DFT results

AK13 run on ordered Sn0.2Si0.4Ge0.4 (Cm, No. 8), at 0.5 GPa finished: calculated E_g^dir = 1.194 eV
HSE06 run on tetragonal BaO2 (I4/mmm, No. 139) finished: calculated E_g^dir = 3.820 eV
HSE12 run on GaAl2As3 (I-4m2, No. 119), (110) in-plane biaxial strain of +1.2% finished: calculated E_g^dir = 2.343 eV
HSE06 run on Sr3Ti2ZrO9 (P-3m1, No. 164), (0001) in-plane biaxial strain of +2.4% finished: calculated E_g^dir = 3.734 eV
PBEsol run on ordered Mg0.6Hg0.4O (R-3m, No. 166) finished: calculated E_g^dir = 0.559 eV
optB86b-vdW run on CdSe (I4/m, No. 87) finished: calculated E_g^dir = 0.629 eV [expt.: CdSe (P63mc): band gap 1.7 eV (300 K)]
AM05 run on ringwoodite (Mg2SiO4) finished: calculated E_g^dir = 4.985 eV [expt.: Mg2SiO4 (Pnma): optical gap 8.4 eV (optical absorption and reflectivity)]
HSE06 run on ordered Cd0.25Zn0.75S (P-4m2, No. 115) finished: calculated E_g^dir = 2.903 eV [expt.: Cd0.25Zn0.75S (alloy, P63mc): band gap 3.2 eV (film, optical absorption)]
HSE06 run on delafossite LaCuO2 (R-3m), +3% uniaxial strain along [11-20], other dimensions held finished: calculated E_g^dir = 3.927 eV, strain energy per atom = 8.002 meV per atom, uniaxial stress (+ tensile, − compressive) = 4.601 GPa
LDA run on chalcopyrite BeSnAs2 finished: calculated E_g^dir = 0.845 eV
LDA (VWN) run on CaZrO3 (R-3, No. 148) finished: calculated E_g^dir = 4.778 eV
DD-r²SCANH run on ScAgTe2 (P-421m) finished: calculated E_g^dir = 1.000 eV
HLE17 run on SrLu2S2H4 (I4/mmm), +0.5% uniaxial strain along [100] finished: calculated E_g^dir = 2.978 eV
HSE06 run on ordered Hg0.25Zn0.75Se0.25Te0.75 (P3m1, No. 156) finished: calculated E_g^dir = 0.702 eV, harmonic mean of the directional hole effective masses = 0.236 m0
HSE06 run on ZnCd4SSeTe3 (Cm) finished: calculated E_g^dir = 1.274 eV
TASK run on RaSrBr4 (R-3m, No. 166) finished: calculated E_g^dir = 7.015 eV